First-principles data

In the lab, Fe (Im-3m) shows a bulk modulus of 170 GPa (293 K). We ran LDA on Fe in Im-3m, cubic and found that its compression modulus is 248 GPa.

We ran GW (G0W0@PBE) on PbSrHfTiO6 in Pmm2 and found that its calculated band gap is 4.32 eV.

We ran optB86b-vdW on WP2 in Pa-3, cubic and found that its average DOS within approximately ±0.4 eV of the Fermi level is 1.304 states/eV per atom.

When ordered Mg0.5Zn0.5O in Cm, monoclinic is calculated with PBE, the ΔE relative to the P3m1 configuration is -0.434 meV per atom.

When AgGaSeTe in P3m1, trigonal ([0001] axis strained uniaxially by -2.4%) is calculated with PBEsol, the lattice parameter a is 3.878 Å, the cell parameter along the c axis is 6.711 Å, the crystallographic density Dx is 7.298 g cm⁻³, the average distance from each atom to its closest neighbor is 2.752 Å, the shortest Ag–neighbor distance in the first coordination shell is 2.786 Å and the longest Ag bond length in the first coordination shell is 3.135 Å.

We ran PBEsol on NiSe in P42/mmc (+1.5% uniaxial strain along [001]) and found that its ⟨vF⟩ is 1.922 10⁵ m/s, its strain energy per atom is 1.436 meV per atom and its applied uniaxial stress (σ > 0 for tension) is 1.351 GPa.

When a sheet of P (+1.6% biaxial strain in its plane) is calculated with MS2, the strain energy per atom is 5.419 meV per atom and the average in-plane stress (tensile positive) is 1.411 N/m.

We ran r2SCAN on 1T-CrSe2 ((0001) biaxial strain, ε = +1.5%) and found that its average DOS within approximately ±0.2 eV of the Fermi level is 0.492 states/eV per atom, its ⟨vF⟩ is 4.799 10⁵ m/s, its spin polarization near the Fermi level is 49.93 % and its largest local magnetic moment (spin contribution) is 2.869 Bohr magnetons.

When CuAu-ordered In0.5Ga0.5Sb (under +5.4% shear between [110] and [001]) is calculated with PBEsol, the average distance from each atom to its closest neighbor is 2.689 Å, the shortest In–neighbor distance in the first coordination shell is 2.786 Å and the longest In bond length in the first coordination shell is 2.818 Å.

When BaFe2S4 in I4/m, tetragonal ([001] axis strained uniaxially by -0.5%) is calculated with AM05 (remark: doubtful: the average over energy may be far from the value at the Fermi level itself, and can even change the other way), the average DOS within approximately ±0.2 eV of the Fermi level is 0.676 states/eV per atom.

Experiment gives unstrained CaTiO3 (orthorhombic perovskite, Pnma) a smallest direct gap of 3.5 eV (Gamma-Gamma, approximate). We ran HSE06 on CaTiO3 in P4mm, tetragonal (in the PbTiO3 lattice) and found that its calculated minimum direct band gap is 4.488 eV.

When Ni4AgCuSn2 in P4/mmm, tetragonal ([100] axis strained uniaxially by +1%) is calculated with revTPSS, the average DOS within approximately ±0.2 eV of the Fermi level is 0.547 states/eV per atom.

We ran PBE on Ru ((10-10) biaxial strain, ε = -0.8%) (remark: without LO-TO splitting) and found that its ω_max(Γ) is 268 cm⁻¹.

When ZrAg5Sn2 in Pmm2, orthorhombic is calculated with LAK (remark: doubtful: it includes the strain energy of another functional's geometry), the formation enthalpy is 0.10 eV atom⁻¹.

We ran r2SCAN on Cs2SnBrClI4 in I4mm, tetragonal ((001) in-plane biaxial strain of +3%, no out-of-plane cell relaxation) and found that its strain energy per atom is 4.323 meV per atom and its mean in-plane normal stress in the tension-positive convention is 0.546 GPa.

We ran SevenNet-0+D3(BJ) (machine-learned potential) on ordered BaZr0.5Hf0.5O3 in P4/mmm, tetragonal and found that its volume per atom is 14.9 Å3/atom.

We ran PBE on Li2GeTeO6 in R3, rhombohedral (in the Li2ZrTeO6 lattice) and found that its average distance from each atom to its closest neighbor is 1.987 Å and its ⟨dNN⟩ (Ge site, 6-fold coordination) is 2.008 Å.

We ran PBE on CoAgSn2 in Pmn2_1, orthorhombic and found that its average DOS within approximately ±0.2 eV of the Fermi level is 0.573 states/eV per atom.

When Ti3MoSi4 in Pm, monoclinic is calculated with PBEsol (remark: doubtful: it includes the strain energy of another functional's geometry), the formation enthalpy is -0.70 eV atom⁻¹.

As measured, NiAl (CsCl structure, Pm-3m) has a band gap of 0 eV (metallic, no gap). When NiAl in C2/m is calculated with LDA (VWN), the calculated band gap is 0.00 eV.

When fluorite-type AuIn2 is calculated with CHGNet 0.3.0 (machine-learned potential), the compression modulus is 41 GPa.

When TlYS2 in R-3m, rhombohedral (in the TlBiS2 lattice) is calculated with r2SCANh, the calculated band gap is 2.32 eV.

When CuNi7C2 in P4/mmm, tetragonal is calculated with LDA, the net spin moment is 0.15 Bohr magnetons per atom.

Measurements on NiGe (Pnma) find a volume of 13.40 Å³/atom (diffraction). When orthorhombic NiGe in Pnma is calculated with PBEsol, the volume per atom is 13.1 Å3/atom.